First-principles data

With SevenNet-0 (machine-learned potential), we obtain for Ba₃CdO₄ (Amm2) a cell volume per atom of 21 A^3/atom.
Calculations on MgHf₂Pt₄Zn (R3̄m) with HSE06 yield a cell volume per atom of 17 A^3/atom.
With HSE06, we obtain for LuNb₂Al₄ (I4/mmm) a cell volume per atom of 18 A^3/atom.
With AM05, we obtain for InIrLi2 (I4/mmm) a cell volume per atom of 15 A^3/atom. When InIrLi2 (Fm-3m) is measured, the volume is 17.01 Å³/atom (diffraction).
With GGA-PBEsol, we obtain for Ti₂CrIr₂NiIn₂ (P4̄m2) a cell volume per atom of 15 A^3/atom.
With r²SCAN, we obtain for Ni3Sb4 (C2/m) (at 7.5 GPa) a cell volume per atom of 17 A^3/atom.
Calculations on Na₂CuSbS₄ (Amm2) with GGA-PBEsol (remark: doubtful: it relaxed to a cell whose proportions differ from the given one's by over 8%) yield a cell volume per atom of 25 A^3/atom.
With rev-vdW-DF2, we obtain for YLuCl2Br4 (C2) (+0.75% biaxial strain in the (001) plane) a cell volume per atom of 33 A^3/atom.
With GGA-PBEsol, we obtain for SbAsSe (P4/nmm) a cell volume per atom of 22 A^3/atom.
With GGA-PBEsol, we obtain for Fe7Pt9 (I4/mmm) (remark: not the ground state) a cell volume per atom of 14 A^3/atom.
With SOGGA, we obtain for Pb₇SnSe₈ (Fm3̄m) a cell volume per atom of 28 A^3/atom.
With MACE-MPA-0 (machine-learned potential), we obtain for HgMg₂SeTe₂ (C222) a cell volume per atom of 29 A^3/atom.
With r²SCAN, we obtain for TaW₂C₂ (R3̄m) a cell volume per atom of 12 A^3/atom.
With r2SCAN+rVV10, we obtain for Sn₂SeTe (Cm) (+1% uniaxial strain along [100]) a cell volume per atom of 30 A^3/atom.
Calculations on InGaS₂Se (Cm) with r²SCAN yield a cell volume per atom of 25 A^3/atom.
With HSE06, we obtain for Hf₅Cd₄Al (P4/mmm) (+0.5% biaxial strain in the (001) plane) a cell volume per atom of 21 A^3/atom.